InGa₂AlO₆ [R3] was studied in LDA, where its calculated widest gap near the Fermi level equals 2.257 eV and its calculated gap between filled and empty levels equals 2.257 eV.
Cu₂ZnSnSSe₃ [P1] was studied in rev-vdW-DF2, where its formation energy equals -0.42 eV per atom.
Within PBE, L12 Fe₃Pd [Pm3̄m] is found to have a calculated band gap of 0.00 eV.
Within PBE, the (0001) surface of hcp Mg (film 7.7 angstroms in thickness) (remark: doubtful: it includes the strain energy of another functional's geometry) is found to have a surface energy of 0.54 J/m². In the lab, Mg (P63/mmc) shows a mean surface energy of 0.79 J/m².
Within PBE, Y₂ScNbO₇ [Cm] is found to have a lattice constant a of 6.829 Å, a lattice constant b of 9.579 Å, a lattice constant c of 5.498 Å, a density of 4.018 g/cm³, a mean distance to the nearest neighbour of 1.979 Å and a β of the conventional cell of 100.6 °.
The (110) surface of ordered Ta₀.₅Nb₀.₅Tc [Fm3̄m] (film 9.0 angstroms in thickness) was studied in LDA (VWN) (remark: doubtful: it includes the strain energy of another functional's geometry), where its surface energy equals 3.22 J/m².
massicot (PbO) was studied in rVV10, where its lattice constant a equals 5.916 Å, its lattice constant b equals 5.566 Å and its lattice constant c equals 4.851 Å. In experiments on it, a = 5.489, b = 5.891, c = 4.775 Å (diffraction, on the paper's own axes).
Within PBEsol, BaSrZr₂O₆ [I4̄2m] is found to have a lowest optical phonon at the zone centre (negative if imaginary) of -54.41 cm⁻¹, a mean electronic relative permittivity of 4.823, a long-wavelength refractive index (mean over directions) of 2.196 and a birefringence (extraordinary less ordinary index) of 0.027.